DFT results

Q: What does GGA-PBEsol give for Ga3PAs2 (P3m1, no. 156)?
A: The volume per atom is 21.8 Å3/atom.

Q: What does MACE-MPA-0 (machine-learned potential) give for rock-salt RbBr (Fm-3m)?
A: The volume per atom is 42.8 Å3/atom.
Measurements on it find a volume of 40.65 Å³/atom (diffraction).

Task: estimate the GGA-PBE result for Ni2PdPt3Co2 (Pmm2, no. 25) (biaxial ε∥ = -3%, (100) plane).
Answer: volume per atom 13.1 Å3/atom

Task: estimate the GGA-PBEsol result for Hf2Zr5CN6 (Cm) (-1.2% biaxial strain in the (001) plane).
Answer: volume per atom 11.6 Å3/atom

Task: estimate the PBE+D3(BJ) result for Ge3S4Se2 (P-3m1, no. 164).
Answer: volume per atom 20.3 Å3/atom

Q: What does PET-OMat-S (machine-learned potential) give for IrTi5Hf2Si8 (Pm, no. 6) (biaxial ε∥ = +2.4%, (010) plane)?
A: The volume per atom is 15.7 Å3/atom.

Q: What does PET-OMAD-S (machine-learned potential) give for VTiHfN3 (P3m1, no. 156)?
A: The volume per atom is 9.7 Å3/atom.

Task: estimate the SevenNet-0 (machine-learned potential) result for Ta5Hf2C7 (I4/mmm, no. 139) (+2% uniaxial deformation along [110]).
Answer: volume per atom 11.7 Å3/atom

Q: What does PET-MAD-S 1.6 (machine-learned potential) give for W2CsO6 (Fd-3m, no. 227) (biaxial ε∥ = -4.5%, (001) plane)?
A: The volume per atom is 14.4 Å3/atom.

Q: What does GGA-PBE give for L10 PtFe (biaxial ε∥ = -0.5%, (001) plane)?
A: The volume per atom is 14.0 Å3/atom.
As measured, unstrained PtFe (P4/mmm) has a volume of 13.70 Å³/atom (diffraction).

Q: What does SevenNet-0+D3(BJ) (machine-learned potential) give for NaLiMn2O4 (P2) (-2% uniaxial strain along [001])?
A: The volume per atom is 10.2 Å3/atom.

Task: estimate the MACE-MPA-0 (machine-learned potential) result for CoMgO2 (Cm, no. 8).
Answer: volume per atom 12.3 Å3/atom

Q: What does GGA-PBEsol give for Si4C3Ge (Amm2) (+2.4% uniaxial strain along [010])?
A: The volume per atom is 12.7 Å3/atom.

Task: estimate the GGA-PBEsol result for HfGeO4 (R-3m, no. 166).
Answer: volume per atom 9.9 Å3/atom
Experimentally, HfGeO4 (I41/a) has a volume of 10.34 Å³/atom (diffraction).

Q: What does DFT-LDA give for Pb2MgS2Se (Immm, no. 71) (biaxial ε∥ = -2.4%, (001) plane)?
A: The volume per atom is 22.4 Å3/atom.

Task: estimate the r2SCAN+D4 result for β-InSe (P63/mmc, no. 194).
Answer: volume per atom 29.9 Å3/atom

Q: What does AM05 give for cubic perovskite SnBaO3?
A: The volume per atom is 14.4 Å3/atom.
In experiments on SnBaO3 (Pm-3m), the volume is 13.87 Å³/atom (diffraction).

Q: What does GFN1-xTB (tight binding) give for SiGe (P3m1, no. 156) (-1% uniaxial deformation along [0001])?
A: The volume per atom is 22.9 Å3/atom.

Task: estimate the PET-OMat-S (machine-learned potential) result for Mo3WN2 (Imm2, no. 44) (biaxial ε∥ = -0.8%, (100) plane).
Answer: volume per atom 12.1 Å3/atom

Task: estimate the GGA-PBEsol result for Sr2BaO3 (P-3m1, no. 164) (-1% uniaxial deformation along [0001]).
Answer: volume per atom 18.0 Å3/atom

Task: estimate the MACE-MPA-0+D3(BJ) (machine-learned potential) result for P4O3S3 (C2).
Answer: volume per atom 19.0 Å3/atom

Task: estimate the GGA-PBEsol result for AlGa2PAs2 (I-4m2, no. 119).
Answer: volume per atom 21.9 Å3/atom

Q: What does DFT-LDA give for In4AlAs5 (R3m)?
A: The volume per atom is 26.7 Å3/atom.

Q: What does WC give for Na6CSe (Pmmm, no. 47)?
A: The volume per atom is 28.5 Å3/atom.

Q: What does GGA-PBE give for Mn2CaGe2 (I4/mmm, no. 139)?
A: The volume per atom is 17.6 Å3/atom.
In the lab, it shows a volume of 18.92 Å³/atom (diffraction).

Task: estimate the PBE+U result for Co2K3O4 (Cmcm, no. 63).
Answer: volume per atom 16.9 Å3/atom

Q: What does GGA-PBEsol give for Ni2GeSi (P21/m)?
A: The volume per atom is 12.7 Å3/atom.

Q: What does SevenNet-l3i5 (machine-learned potential) give for PtMo (P-3m1, no. 164)?
A: The volume per atom is 16.0 Å3/atom.

Q: What does r2SCAN+D4 give for Al (at a pressure of 3 GPa)?
A: The volume per atom is 15.2 Å3/atom.
As measured, Al (Fm-3m) at ambient pressure has a volume of 16.60 Å³/atom (diffraction).

Task: estimate the GGA-PBE result for CdSr3 (Fm-3m, no. 225).
Answer: volume per atom 41.8 Å3/atom

Task: estimate the GGA-PBEsol result for ScIn2AlO6 (R3).
Answer: volume per atom 11.3 Å3/atom

Q: What does SevenNet-l3i5 (machine-learned potential) give for Au2BiScO4 (P-3m1) (+0.75% biaxial strain in the (0001) plane)?
A: The volume per atom is 16.5 Å3/atom.